We ran PBEsol on Li2O (space group Fm-3m) (+3% uniaxial strain along [001]) and found that its calculated band gap is 4.8 eV. Experimentally, unstrained Li2O (Fm-3m) has a band gap of 8.0 eV.

We ran r2SCAN on Sr₃Sc₄O₉ (space group R3) and found that its calculated band gap is 4.1 eV.

When Sn₃SiO₈ (space group Immm) is calculated with HISS, the calculated band gap is 4.6 eV.

We ran HSE06 on Sr4PtPd (space group P-1) and found that its calculated band gap is 0.0 eV.

We ran HSE06+D3(BJ) on WTi₂S₂Se₄ (space group Cm) and found that its calculated band gap is 0.0 eV.

We ran HSE06 on ScSH (space group P6̄m2) and found that its calculated band gap is 1.7 eV.

We ran LDA on HPbSI (space group C2/m) and found that its calculated band gap is 1.8 eV.

We ran WC on CsYHgBr₆ (space group P312) and found that its calculated band gap is 2.2 eV.

When Mn3HgS2Se2 (space group R3m) is calculated with HSE06 (remark: not the ground state), the calculated band gap is 0.8 eV.

When AlPt₅P (space group P4/mmm) is calculated with HSE06, the calculated band gap is 0.0 eV.

When gallium(III) antimonide (GaSb) (under 1 GPa pressure) is calculated with r2SCAN+D4, the calculated band gap is 0.6 eV. In experiments on GaSb (zincblende, F-43m) at ambient pressure, the band gap is 0.67 eV (300 K).

When Sr₄BaS₅ (space group I4/mmm) is calculated with GW (G₀W₀@PBEsol), the calculated band gap is 3.7 eV.

When GaVO4 (space group Cmcm) is calculated with PBEsol0, the calculated band gap is 5.4 eV.

When BaAl₃Si (space group I4mm) is calculated with HSE06, the calculated band gap is 0.0 eV.

When Mg₂Cd₃Se₅ (space group I4̄m2) (ε_biax = +0.5% in the (001) plane) is calculated with DD-r2SCANH, the calculated band gap is 2.8 eV.

We ran PBEsol on Ti₃CoIr₂Al₆ (space group Cmmm) (under 15 GPa pressure) and found that its calculated band gap is 0.0 eV.

When Tl2HSBr (space group P4mm) is calculated with LDA, the calculated band gap is 0.6 eV.

When Y₂ScInN₄ (space group Cmmm) (+2.4% (001) biaxial strain, out-of-plane dimension fixed) is calculated with LAK, the calculated band gap is 1.4 eV.

When BaAu₂GaGe (space group I4̄m2) (ε_biax = -1.5% in the (110) plane) is calculated with PBEsol, the calculated band gap is 0.0 eV.

We ran PBEsol+D3(BJ) on Au3CuAg2 (space group C2/m) and found that its calculated band gap is 0.0 eV.

When Cd₃Hg₂Zn₃S₈ (space group P3m1) (under 1.5 GPa pressure) is calculated with r2SCAN, the calculated band gap is 1.0 eV.

When Ca₂Zn₃Al (space group Cm) is calculated with SG4, the calculated band gap is 0.0 eV.

We ran HSE06+D3(BJ) on gallium monosulfide (GaS) (space group R3m) (+3% (0001) biaxial strain, out-of-plane dimension fixed) and found that its calculated band gap is 2.1 eV. When GaS (3-layer polytype, R3m) is measured, the band gap is 2.53 eV (nanostructure, optical).

When TaV2Ge6 (space group C222) (on the lattice of TaNb2Ge6) is calculated with HSE06, the calculated band gap is 0.0 eV.

When Po3TeSe8 (space group C2) is calculated with HSE06+D3(BJ), the calculated band gap is 0.9 eV.

We ran HSE06 on TiTa₂Ru₃ (space group P4/mmm) and found that its calculated band gap is 0.0 eV.

When ferric niobate (FeNbO₄) (space group Pnc2) is calculated with PBEsol (remark: not the ground state), the calculated band gap is 0.3 eV. In experiments on FeNbO4 (phase not stated), the optical gap is 2.05 eV (indirect, photoelectrolysis quantum efficiency).

We ran HSE06 on Hf₃TiCN₃ (space group I4mm) and found that its calculated band gap is 0.0 eV.

We ran HSE06 on Cs₂K₂OBr₂ (space group I4/mmm) (lattice fixed to that of Cs₂K₂OI₂) and found that its calculated band gap is 2.4 eV.

We ran vdW-DF3-opt2 on Zn2CdHgS3Se (space group Pm) and found that its calculated band gap is 0.3 eV.

When δ-Pd2Al3 (space group P-3m1) is calculated with r2SCAN+SOC, the calculated band gap is 0.0 eV.

When TaSi₃CGe₃ (space group R3m) is calculated with HSE06, the calculated band gap is 0.0 eV.